DFT results

At the MACE-MPA-0 (machine-learned potential) level, Hf4O7Te in Pmm2 (remark: without LO-TO splitting) shows a maximum zone-center phonon frequency (no LO-TO splitting) of 684 cm-1.
According to PET-OMat-S (machine-learned potential), BiMnO3 in R3m (-3% biaxial strain in the (11-20) plane) has a mean atomic volume of 13 Å³ per atom.
At the GGA-PBEsol level, FeCo in Cmmm (under uniaxial strain of +1.5% in the [100] direction) shows a mean atomic volume of 11 Å³ per atom. In the lab, unstrained FeCo (Pm-3m) shows a volume of 11.66 Å³/atom (diffraction).
At the r²SCAN level, wurtzstannite SnZnAg2S4 shows a G_VRH of 17.66 GPa, a Young's modulus E in the Hill approximation of 48.27 GPa, a Poisson's ratio (Hill) of 0.367, a longitudinal wave speed cL in a polycrystal of 4.194 km s⁻¹ and a shear sound speed (polycrystalline) of 1.923 km s⁻¹.
According to GGA-PBE, RuGe in F-43m has an energy relative to the P213 phase of 795.6 meV per atom.
According to PET-OMat-S (machine-learned potential), PbAgCoFe in F-43m has a mean atomic volume of 17 Å³ per atom.
According to rVV10, cubic perovskite SnPbO3 has a G_VRH of 81.84 GPa, a Young's modulus E in the Hill approximation of 207.8 GPa, an elastic stiffness coefficient c11 of 270.8 GPa, an elastic stiffness coefficient c12 of 89.72 GPa and an elastic stiffness coefficient c44 of 76.51 GPa.
According to PBE+U, Sn4Ni9Gd in I4/mcm has a calculated band gap on the k-point mesh, which may exceed the true gap (0 if below 0.1 eV) of 0.00 eV.